Compound & Symmetry & Method & Result & experiment \\
\hline
FeCoPtNi & Pmmm & rSCAN & D(E) averaged from about 0.2 eV below to about 0.2 eV above E_F 0.486 states/eV per atom; spin polarization P close to the Fermi level -39.91 %; maximum site-projected spin moment 3.120 μB & - \\
Sr2PbO4-type dicadmium stannate & - & RPBE & average volume per atom 14 A^3/atom & volume = 12.51 Å³/atom (diffraction) \\